1. Ir5Ni (P4/mmm): DFT-PBEsol theoretical density 20.96 g/cm³, ⟨d_NN⟩ 2.633 Å, cell parameter a 2.698 Å, c lattice constant 11.10 Å, mean distance between the iridium site and the 12 closest atoms 2.682 Å
2. PdIn4Sb (C2/m): DFT-HSE06 (remark: doubtful: it includes the strain energy of another functional's geometry) enthalpy of formation -0.10 eV/atom
3. TiRuNiAl (P4mm): DFT-r2SCAN DOS near E_F (about ±0.2 eV) 0.333 states/eV per atom, average v_F 4.090 10⁵ m/s
4. Sr₂Au₂ZnSi₅ (Amm2): DFT-r2SCAN atomic volume 19.7 Å³ per atom
5. Ca₃Al₂Te₆ (R3), (0001)-plane biaxial strain: -3%: DFT-PBEsol energy difference ΔE with respect to the unstrained lattice 11.11 meV/atom, average in-plane normal stress (+ tensile, − compressive) -1.695 GPa
6. BaCaTiSnO6 (F-43m): mBEEF (remark: doubtful: the cell and its end members may not have kept one structure) enthalpy of mixing ΔH_mix from the Fm3̄m end members Ba₂TiSnO₆ and Ca₂TiSnO₆ 14.44 meV/atom
7. Cu₅SnSi (P4/mmm): DFT-PBEsol enthalpy of formation -0.01 eV/atom
8. infinite-layer SrCuO₂, under uniaxial strain of +2.25% in the [100] direction: PET-OMAD-S (machine-learned potential) frequency of the lowest Γ-point optical mode (negative values denote imaginary frequencies) 141.4 1/cm
9. gamma-TiCu: r2SCAN-L DOS near E_F (about ±0.2 eV) 0.618 states/eV per atom, average v_F 3.742 10⁵ m/s
10. RhAl₃S₆ (R3̄): PET-OMat-S (machine-learned potential) atomic volume 17.8 Å³ per atom
11. 2H-vanadium diselenide (P6₃/mmc): DFT (LDA) maximum atom-resolved spin moment 0.426 μB
12. Cs2Al2P2S (C2/m), -2% biaxial strain in the (001) plane: DFT-HSE06 maximum distance from Cs to its first-shell neighbors 3.374 Å, strain component in the direction normal to (001) 1.338 %
13. V6PtZn (Pm-3): DFT-PBEsol (remark: doubtful) total EPC strength λ 0.961, electron mean free path λ (300 K) 1.179 nm
14. TiMo₅ (Cmmm): DFT (LDA) DOS near E_F (about ±0.2 eV) 0.588 states/eV per atom
15. WTaRuNi (Pmmm), same cell size and shape as WMoRuNi: WC magnetic moment 0.00 μB/atom
16. SrAuZnGa₂ (I4̄m2): DFT-r2SCAN enthalpy of formation -0.51 eV/atom
17. HfZrVN3 (P-6m2): PBEsol+DMFT maximum dynamically screened moment of a d shell in the paramagnetic state 0.399 μB, largest instantaneous d-shell magnetic moment 1.762 μB, mass enhancement factor 1.215
18. Y2SSe2 (Immm), -1.5% biaxial strain in the (100) plane: DFT-r2SCAN energy difference ΔE with respect to the unstrained lattice 5.296 meV/atom, average in-plane normal stress (+ tensile, − compressive) -2.042 GPa
19. Zr4Ta4Se3S (I4mm): vdW-DF3-opt2 enthalpy of formation -0.91 eV/atom
20. Mg₄SnSb (P4/mmm): vdW-DF2 atomic volume 28.8 Å³ per atom
21. Pb₂Sn₃HgSe₆ (Cm): DFT-PBEsol enthalpy of formation -0.41 eV/atom
22. BeAlSiPN₂ (Cc): DFT-r2SCAN mean electronic dielectric constant ε_∞ 6.393, directionally averaged long-wavelength refractive index 2.528
23. TiAuIn₂ (P4/mmm): DFT-r2SCAN (remark: without LO-TO splitting) highest optical phonon frequency at Γ 226 1/cm
24. In₃P₂As (Pmm2): GFN1-xTB (tight binding) Θ_D (elastic) 220.3 K
25. K₃Ag₃Sb₂ (R3̄m): PET-OMat-S (machine-learned potential) (remark: without LO-TO splitting) highest optical phonon frequency at Γ 187 1/cm
26. RuIrPbO6 (P312), at 8 GPa: PET-OMat-S (machine-learned potential) atomic volume 12.7 Å³ per atom
27. YSc₂InN₄ (P4/mmm): MACE-MPA-0 (machine-learned potential) (remark: without LO-TO splitting) highest optical phonon frequency at Γ 491 1/cm
28. Mg₅SSe₄ (Immm): DFT (LDA) calculated minimum direct band gap 1.662 eV
29. lanthanum vanadate (I4₁/a): DFT-PBEsol calculated band gap E_g 3.09 eV; vs measured: LaVO4 (monoclinic monazite, P21/c): band gap 3.4 eV (powder, 300 K, diffuse reflectance)
30. Co₂NiAl₃ (C2/m): DFT-r2SCAN frequency of the lowest Γ-point optical mode (negative values denote imaginary frequencies) 167.7 1/cm
31. YGaCO (P6₃mc): DFT-r2SCAN frequency of the lowest Γ-point optical mode (negative values denote imaginary frequencies) 86.73 1/cm, mean electronic dielectric constant ε_∞ 7.162, directionally averaged long-wavelength refractive index 2.676, optical anisotropy Δn (n_e − n_o) -0.346
32. TaMoW₈ (P1̄): DFT-HSE06 DOS near E_F (about ±0.2 eV) 0.304 states/eV per atom